With PBE, we obtain for Ni (Fm-3m) (spins ferromagnetic) a volume per atom of 10.9 Å3/atom. Experiment gives Ni (Fm-3m) a volume of 10.94 Å³/atom (diffraction).
With SevenNet-l3i5 (machine-learned potential), we obtain for PtAuIn4 (R-3m) a volume per atom of 23.8 Å3/atom.
Calculations on W<sub>2</sub>Sn<sub>2</sub>SSe<sub>7</sub> (P3m1) with rev-vdW-DF2 yield a volume per atom of 22.5 Å3/atom.
With PET-OMAD-S (machine-learned potential), we obtain for Pb<sub>2</sub>HgH<sub>6</sub> (I4/mmm) a volume per atom of 12.2 Å3/atom.